DFT results

| formula | space group | system | theory | remark | result | lab value |
|---|---|---|---|---|---|---|
| Pd3In | Pm-3m | -1.6% uniaxial strain along [110] | WC | - | lowest zone-center optical phonon frequency (negative if imaginary) 117.8 1/cm | - |
| Cu2Ga2Sn | P-3m1, No. 164 | - | r2SCAN+rVV10 | - | electronic density of states near the Fermi level (within about 0.2 eV) 0.326 states/eV per atom | - |
| β-Ga2O3 | C2/m | -4.5% biaxial strain in the (001) plane | DFT-PBEsol | - | atomic volume 10 Å3/atom | unstrained Ga2O3 (C2/m): volume 10.44 Å³/atom (273 K, diffraction) |
| Y2Sc2Si2N | I4/mmm, No. 139 | at the lattice parameters of Y2Sc2Ge2N | r2SCAN+SOC | - | electronic density of states near the Fermi level (within about 0.2 eV) 0.797 states/eV per atom | - |
| Cd2Hg2ZnS5 | I-4m2, No. 119 | -0.5% equibiaxial strain in (001) | PET-OMat-S (machine-learned potential) | - | atomic volume 25 Å3/atom | - |
| Cu3Au-type HfPt3 | - | under biaxial strain of -2.25% in the (001) plane, other dimensions fixed | hybrid DFT (HSE06) | without LO-TO splitting | top zone-centre optical mode 190 1/cm | - |
| Zr2Si2TeSe | P4mm, No. 99 | - | hybrid DFT (HSE06) | - | electronic density of states near the Fermi level (within about 0.4 eV) 0.134 states/eV per atom | - |
| CoCuPt8 | Cmmm, No. 65 | - | DFT-PBEsol | - | atomic volume 14 Å3/atom | - |
| 3R-CuAlO2 | - | under biaxial strain of -3% in the (11-20) plane, other dimensions fixed | DFT (r2SCAN) | - | avg. NN distance rNN 1.819 Å; shortest Cu–neighbor distance in the first coordination shell 1.809 Å; longest Cu bond length in the first coordination shell 1.809 Å | - |
| CsAuCaTe2 | Cmme, No. 67 | - | optB88-vdW | - | ΔEf -1.1 eV atom⁻¹ | - |
| HfCrSi2C4 | P3m1, No. 156 | at the lattice parameters of HfMoSi2C4 | MS-PBEl | - | total magnetic moment per atom 0.2 μB/atom | - |
| Ca2LaNi | P4mm, No. 99 | - | PET-OMat-S (machine-learned potential) | - | ΔEf -0.1 eV atom⁻¹ | - |
| KTlZn2F6 | Fm-3m | - | hybrid DFT (HSE06) | doubtful: it includes the strain energy of another functional's geometry | ΔH_mix relative to KZnF3 (Pm-3m) and TlZnF3 (Pm-3m) 1.044 meV/atom | - |
| MoRuAg | I4mm | - | PET-OMAD-S (machine-learned potential) | - | ΔEf 0.4 eV atom⁻¹ | - |
| Pd3Pt3GeSi2 | P-6, No. 174 | - | SevenNet-0 (machine-learned potential) | without LO-TO splitting | top zone-centre optical mode 317 1/cm | - |
| Nb3Rh | P4/mmm, No. 123 | - | hybrid DFT (HSE06) | - | electronic density of states near the Fermi level (within about 0.2 eV) 0.578 states/eV per atom; average electron speed at the Fermi level 5.377 10⁵ m/s | - |